First-principles data

compound	symmetry	system	theory	remark	result	experiment
ilmenite nickel titanium trioxide	R3̄	Pd_Ni, 1 in 8	M08-HX	not the ground state; doubtful: the run may have ended in a false, metastable or unconverged electronic or spin state	calculated widest band gap in the vicinity of the Fermi level 6.434 eV; calculated HOMO-LUMO energy gap ΔEHL 6.434 eV; total spin moment per cell 12 μ_B	-
CoAsO4	Pnc2	-	DFT-PBEsol	-	calculated widest band gap in the vicinity of the Fermi level 0.226 eV; calculated HOMO-LUMO energy gap ΔEHL 0.226 eV	-
Cs3SbTe3	R3m	Pb substituting for Sb, 1 in 4	PBE0	doubtful	calculated widest band gap in the vicinity of the Fermi level 1.470 eV	-
GaAlSb₂	I4̄2d	Ti_Al, 1 in 10	DFT-PBEsol	doubtful	calculated widest band gap in the vicinity of the Fermi level 0.334 eV	-
GaAl₃N₄	I4̄2m	As_N, 1 in 20	DFT-HSE06	doubtful: the cell isn't fully relaxed	calculated widest band gap in the vicinity of the Fermi level 3.276 eV; calculated HOMO-LUMO energy gap ΔEHL 3.276 eV	Al0.75Ga0.25N (alloy, wurtzite, P63mc): band gap 5.25 eV (film, 300 K, deep-UV photoluminescence)
K3HWOS4	Pmn21	I substituting for S (site 2 of 3), 1 in 16	DFT-HSE06	-	calculated widest band gap in the vicinity of the Fermi level 1.928 eV; calculated HOMO-LUMO energy gap ΔEHL 1.512 eV; total spin moment per cell 1 μ_B	-
potassium iodate	R3c	-	DFT (LDA)	-	calculated widest band gap in the vicinity of the Fermi level 2.421 eV; calculated HOMO-LUMO energy gap ΔEHL 2.421 eV	KIO3 (P1): optical gap 4.02 eV (single crystal, 298 K, optical absorption edge)
K₂Pb₂Ge₂O₇	P3̄	Vac_O[0] (4-fold site), 26-atom cell	DFT-PBEsol	-	calculated widest band gap in the vicinity of the Fermi level 2.031 eV; calculated HOMO-LUMO energy gap ΔEHL 2.031 eV	-
KSr₂InBr₆	R3	Vac_Sr[0] (site 1 of 2), 30-atom cell	HISS	-	calculated widest band gap in the vicinity of the Fermi level 2.966 eV; calculated HOMO-LUMO energy gap ΔEHL 2.966 eV	-
monoclinic FeAsO4	P21/c	Co substituting for Fe, 1 in 8	DFT-HSE06	not the ground state	calculated widest band gap in the vicinity of the Fermi level 3.022 eV; calculated HOMO-LUMO energy gap ΔEHL 3.022 eV; total spin moment per cell 39 μ_B; max. atomic spin moment ms 4.096 μ_B	-
RbK₂BiI₆	R3	Pb_Bi, 1 in 4	DFT (LDA)	-	calculated widest band gap in the vicinity of the Fermi level 2.518 eV; calculated HOMO-LUMO energy gap ΔEHL 0.057 eV	-
tungsten dioxydifluoride	-	atomically thin sheet	DFT-HSE06	doubtful	calculated widest band gap in the vicinity of the Fermi level 1.347 eV	-
Fr₂NiO₂	I4/mmm	Cl_O, 1 in 10	sX-LDA	doubtful	calculated widest band gap in the vicinity of the Fermi level 1.865 eV	-
In4Al3Sb7	Imm2	neutral In vacancy (site 1 of 2), 28-atom cell	DFT-HSE06	-	calculated widest band gap in the vicinity of the Fermi level 0.540 eV; calculated HOMO-LUMO energy gap ΔEHL 0.000 eV	-
CdZn₃S₃Te	R3m	Cd_Zn[0], 32-atom cell	evGW0@r²SCAN	-	calculated widest band gap in the vicinity of the Fermi level 1.981 eV; calculated HOMO-LUMO energy gap ΔEHL 1.981 eV	-
Sc6GaN7	I4/mmm	Mg substituting for Sc (site 1 of 3), 8.33% Mg	DFT-HSE06	-	calculated widest band gap in the vicinity of the Fermi level 0.922 eV; calculated HOMO-LUMO energy gap ΔEHL 0.000 eV	-
HgZn2S2Se	P3m1	-	DFT-HSE06	-	calculated widest band gap in the vicinity of the Fermi level 1.605 eV; calculated HOMO-LUMO energy gap ΔEHL 1.605 eV	-
MgP₂	Cmce	Sn_P (4-fold site), 1 in 24	DFT-HSE06	-	calculated widest band gap in the vicinity of the Fermi level 0.363 eV; calculated HOMO-LUMO energy gap ΔEHL 0.000 eV	-
CaGa₄O₇	C2/c	-	AK13	-	calculated widest band gap in the vicinity of the Fermi level 4.413 eV; calculated HOMO-LUMO energy gap ΔEHL 4.413 eV	-
chalcopyrite cadmium germanium diphosphide	I4̄2d	Si_P, 1 in 16	CAM-B3LYP	doubtful	calculated widest band gap in the vicinity of the Fermi level 2.806 eV	undoped CdGeP2 (chalcopyrite, I-42d): band gap 1.8 eV (298 K)
Ga₆Al₂P₇Sb	P1	-	WC	-	calculated widest band gap in the vicinity of the Fermi level 0.758 eV; calculated HOMO-LUMO energy gap ΔEHL 0.758 eV	-
Pb₂SeTe	P2/m	I_Se (site 2 of 2), 1 in 6	DFT-HSE06	doubtful: the cells may differ in a second way, such as a distortion that only some of them made, so their differences needn't come from the stated change	calculated widest band gap in the vicinity of the Fermi level 0.818 eV	undoped PbSe0.5Te0.5 (alloy, Fm-3m): band gap 0.3 eV (300 K, optical gap)
Ca₃Co₂O₆	R3̄c	Mg_Co (site 1 of 2), 1 in 8	DFT-HSE06	doubtful	calculated widest band gap in the vicinity of the Fermi level 1.752 eV	Ca3Co2O6 (R-3c): band gap 1.55 eV (film, 100 nm, optical absorption)
Mg₂PbMnO₆	R3	-	DD-r²SCANH	-	calculated widest band gap in the vicinity of the Fermi level 2.873 eV; calculated HOMO-LUMO energy gap ΔEHL 2.873 eV; max. atomic spin moment ms 2.771 μ_B	-